DFT results

Crystal; Symmetry; System; Theory; Calculated direct band gap [eV]; experiment
KMgBi; P4/nmm; -; WC; 0.496; band gap 0.02 eV (single crystal, 5.2 K, scanning tunnelling spectroscopy)
SrAgP; P63/mmc; -; WC+SOC; 0.175; -
HfPtSi; F-43m; +1.2% biaxial strain in the (001) plane; GW (G0W0@PBE); 2.535; -
sphalerite (ZnS); -; +3% biaxial strain in the (001) plane; GW (G0W0@PBE); 3.108; unstrained ZnS (sphalerite, F-43m): band gap 3.6 eV
half-Heusler TaCoSn; -; -; GW (G0W0@PBE); 1.953; -
B3 AlAs; -; -; DFT-PBE; 1.770; smallest direct gap 3.0 eV (300 K)
Ca2PI; R-3m; -; DFT (LDA); 1.817; -
ordered AlP0.5Sb0.5; P-4m2; -; DFT-PBEsol; 0.547; -